Calculated properties

Calculations on SnSiO<sub>4</sub> (space group Pc) ((001)-plane biaxial strain: +1%) with TPSS yield a mean atomic volume of 16.5 Å³ per atom.
Calculations on ZrHfPb<sub>2</sub>O<sub>6</sub> (space group P4/mmm) with DFT-r2SCAN yield a mean atomic volume of 14.3 Å³ per atom.
With LAK, we obtain for Ti<sub>2</sub>Ge (space group Fd-3m) a mean density of states in a window of roughly ±0.4 eV centred on E<sub>F</sub> of 0.771 states/eV per atom.
With DFT-r2SCAN, we obtain for Ga2AlBSb4 (space group Cm) a unit cell dimension a of 13.88 Å, a lattice constant b of 4.180 Å, a cell parameter along the c axis of 7.308 Å, a density of 5.278 g/cc, a mean nearest-neighbour (NN) spacing of 2.480 Å and an angle β between the conventional lattice vectors a and c of 99.70 degrees.
Calculations on SbBP<sub>2</sub> (space group P3m1) with DFT-r2SCAN yield a mean density of states in a window of roughly ±0.4 eV centred on E<sub>F</sub> of 0.196 states/eV per atom.
With DFT-PBEsol, we obtain for potassium tetrabromoplatinate (K<sub>2</sub>PtBr<sub>4</sub>) (space group P4/mmm) ((001)-plane biaxial strain: +2.4%) a lowest zone-centre optic mode frequency (negative when imaginary) of 45.80 cm-1.
With DFT-PBEsol, we obtain for WSnO<sub>5</sub> (space group Pm) ((001)-plane biaxial strain: +1%, cell clamped out of plane) (remark: doubtful) an electron effective mass of 0.46 m0.
With PBE+D3(BJ), we obtain for W3MoS8 (space group P-6m2) (-4.5% biaxial strain in the (0001) plane, other dimensions held) a strain energy of 74.30 meV per atom and an average in-plane stress (tensile positive) of -16.47 GPa.
With revPBE, we obtain for HfAu2 (space group I4/mmm) a lowest zone-centre optic mode frequency (negative when imaginary) of 100.7 cm-1.
With Stillinger-Weber (force field), we obtain for a freestanding sheet of WSSe (under an in-plane biaxial strain of -0.8%) (remark: without LO-TO splitting) a highest-frequency Γ mode without LO–TO splitting of 482 cm-1.
With MEAM (force field), we obtain for cobalt (Co) (space group Im-3m) (remark: doubtful: the cell is unstable against strain in DFT) a shear modulus (VRH average) of 79.22 GPa, an E<sub>VRH</sub> of 209.6 GPa, an elastic constant C<sub>11</sub> of 240.7 GPa, an elastic constant C<sub>12</sub> of 174.9 GPa, an elastic constant C<sub>44</sub> of 140.7 GPa and a ν<sub>VRH</sub> of 0.323. As measured, Co (P63/mmc) has a Poisson's ratio of 0.31 (polycrystal, 295 K). As measured, Co (hcp (A3), P63/mmc) has a shear modulus of 79.92 GPa. As measured, Co (hcp, P63/mmc) has a Young's modulus of 207 GPa (average).
With PBE+D3(BJ)-ATM+SOC, we obtain for NaNbO3 (space group R3m) (-0.75% biaxial strain in the (0001) plane) a strain energy of 1.154 meV per atom and an average in-plane stress (tensile positive) of -2.014 GPa.
With DFT-PBEsol, we obtain for iron monoaluminide (FeAl) (space group Pm-3m) ((001)-plane biaxial strain: +2%) a magnetic moment per atom of 0.38 μB per atom.
Calculations on Ga<sub>4</sub>Sb<sub>3</sub>As (space group Amm2) (under 1.5 GPa) with DFT-PBE yield a mean atomic volume of 27.6 Å³ per atom.
With PW91, we obtain for Al<sub>4</sub>Ga<sub>4</sub>P<sub>3</sub>As<sub>5</sub> (space group Pm) ([010] axis strained uniaxially by +1.6%) an electron effective mass of 0.15 m0.
With DFT (LDA), we obtain for Fe4LuP12 (space group Im-3) an E<sub>form</sub> of -0.77 eV/atom.
Calculations on a freestanding sheet of BiSb<sub>5</sub>Se<sub>9</sub> (uniaxially strained in-plane by +0.8%, normal to a shortest lattice vector) with WC yield an ionization potential (IP) of 5.47 eV.
Calculations on Zr<sub>2</sub>N<sub>2</sub>O (space group I4/mmm) with SevenNet-l3i5 (machine-learned potential) yield a lowest zone-centre optic mode frequency (negative when imaginary) of 157.8 cm-1.
With DFT-HSE06, we obtain for CuScS<sub>2</sub> (space group P3m1) a calculated E<sub>g</sub> (direct) of 2.705 eV. Experiment gives it a smallest direct gap of 2.3 eV (optical absorption).
Calculations on hafnium germanate (HfGeO<sub>4</sub>) (space group Cmmm) with DFT-PBE yield a directional harmonic mean hole mass ⟨1/m<sub>h</sub>*⟩⁻¹ of 1.703 m0, a shear modulus (VRH average) of 110.1 GPa, an E<sub>VRH</sub> of 280.4 GPa, a ν<sub>VRH</sub> of 0.274 and a v<sub>L</sub> (polycrystal) of 6.759 km s⁻¹.
With AM05, we obtain for SnCu<sub>6</sub>Si (space group Pmm2) an E<sub>form</sub> of -0.05 eV/atom.
Calculations on Al<sub>2</sub>NiTi (space group Pmc2<sub>1</sub>) (at the lattice parameters of TiPtAl<sub>2</sub>) with DFT (LDA) yield a mean density of states in a window of roughly ±0.2 eV centred on E<sub>F</sub> of 0.813 states/eV per atom.
Calculations on FePt<sub>3</sub> (space group P4/mmm) ([100] axis strained uniaxially by +1.6%) with PET-OMat-S (machine-learned potential) yield a mean atomic volume of 15.0 Å³ per atom. Measurements on unstrained FePt3 (Pm-3m) find a volume of 14.42 Å³/atom (diffraction).
Calculations on chalcopyrite CdSiAs2 (space group I-42d) with HSEsol yield a calculated E<sub>g</sub> (direct) of 1.412 eV. In the lab, CdSiAs2 (I-42d) shows a band gap of 1.55 eV (chalcopyrite, 298 K, direct).